| Compound | Space group | Case | lab value | Theory | Result |
|---|---|---|---|---|---|
| orthorhombic Ca3MgPd2Ag | Cmcm | - | - | phonons alone in PBEsol, at 300 K | electron MFP at 300 K 14.2 nm |
| cubic NiO | Fm-3m | - | volume 9.12 Å³/atom (diffraction) | r²SCAN+U+rVV10 | mean atomic volume 9 Å³ per atom |
| cubic Bi2Co3O9 | I23 | - | - | Meep, on r²SCAN with the gap of HSE06 | WGP extinction ratio at 365 nm 9.3 dB; WGP transmittance at 365 nm 79 % |
| Zr3B4S | P63/mmc | - | - | DFT-r2SCAN | rigidity modulus 182 GPa; Young modulus 424 GPa |
| orthorhombic InAl2Sb3 | Imm2 | carriers: electrons | - | a thermal average over PBEsol's bands (fitted to HSE06's, with spin-orbit coupling) | electron conductivity mass m*c from the HSE06 band structure 0.206 m₀ |
| rhombohedral LiPaO3 | R3c | - | - | DFT-HSE06 | computed energy band gap 5.2 eV |
| monoclinic CaYCrTcO6 | P2_1 | - | - | r²SCAN+U | rigidity modulus 96 GPa; Young modulus 247 GPa |
| triclinic CuNb3O8 | P-1 | - | - | DFT-r2SCAN | rigidity modulus 47 GPa; Young modulus 128 GPa |
| monoclinic Cs2Ge2Te5(010) surface | C2/c | - | - | r²SCAN+rVV10 | surface energy per unit area 0.2 J/m2 |
| cubic AcAlO3 | Pm-3m | - | - | DFT-HSE06 | mean atomic volume 11 Å³ per atom |
| triclinic CsMg6Al5Te14 | P1 | - | - | r²SCANh | E_f -0.9 eV/atom |
| orthorhombic YAlSe2S | Pnma | - | - | r²SCAN+rVV10 | bulk elastic modulus 84 GPa |
| trigonal Ba2Ni2Ag(0001) surface | P-3m1 | without spin polarization | - | DFT-r2SCAN | surface energy per unit area 0.2 J/m2 |
| BaTa4O6 | P4/mmm | - | - | DFT-r2SCAN | mass per unit volume 11.10 g/cm³; energy relative to competing phases 18 meV per atom; cohesive energy per atom 7.30 eV/atom; total density of states (TDOS) at EF 0.17 per eV per atom |
| tetragonal KCu4Se3 | P4/mmm | spin-orbit: if heavy | - | phonons alone in r²SCAN, at 300 K | intrinsic (phonon-limited) resistivity ρe-ph at T = 300 K (r²SCAN plus SOC correction, if any) 81.78 μΩ cm; r2SCAN electron mean free path at 300 K, including any spin-orbit correction 4.4 nm |
| monoclinic Tl3MoF6 | C2/m | - | - | DFT-r2SCAN | computed energy band gap 1.2 eV |